Simulation summary

[PBEsol] cadmium(II) carbonate (R3̄c), on the lattice of MgCO3 (remark: without LO-TO splitting): highest optical phonon frequency at Γ = 1571 cm^-1
[MEAM (force field)] hcp Co (P63/mmc) (remark: without LO-TO splitting): highest optical phonon frequency at Γ = 269 cm^-1
[PET-OMat-S (machine-learned potential)] tetragonal silicon(IV) sulfide, -0.75% biaxial strain in the (001) plane (remark: without LO-TO splitting): highest optical phonon frequency at Γ = 528 cm^-1 [lab value: unstrained SiS2 (bulk chain structure of edge-sharing tetrahedra, Ibam): highest zone-centre phonon 630 cm⁻¹ (Raman)]
[PET-OMat-S+D3(BJ) (machine-learned potential)] CsAgMgSe₂ (P4̄m2) (remark: without LO-TO splitting): highest optical phonon frequency at Γ = 258 cm^-1
[PBEsol] cobalt monoselenide (P6₃/mmc), at 3 GPa (remark: without LO-TO splitting): highest optical phonon frequency at Γ = 266 cm^-1
[PET-MAD-S 1.6 (machine-learned potential)] SnSc₂Se₄ (I4̄m2) (remark: without LO-TO splitting): highest optical phonon frequency at Γ = 258 cm^-1
[PET-OMat-S (machine-learned potential)] Ga₅NP₃As (Imm2) (remark: without LO-TO splitting): highest optical phonon frequency at Γ = 449 cm^-1
[vdW-DF-cx] WO3 (Pm-3m), -4.5% uniaxial strain along [001], other dimensions held (remark: without LO-TO splitting): highest optical phonon frequency at Γ = 812 cm^-1
[LDA] Zn₂SSe (P3m1) (remark: without LO-TO splitting): highest optical phonon frequency at Γ = 322 cm^-1
[MACE-MPA-0 (machine-learned potential)] Ca2HfRuO6 (C2/m) (remark: without LO-TO splitting): highest optical phonon frequency at Γ = 745 cm^-1
[PET-MAD-S 1.6 (machine-learned potential)] CuIn₂PS₂ (I4̄m2) (remark: without LO-TO splitting): highest optical phonon frequency at Γ = 337 cm^-1
[vdW-DF] GaAl₂P₂Sb (Imm2) (remark: without LO-TO splitting): highest optical phonon frequency at Γ = 392 cm^-1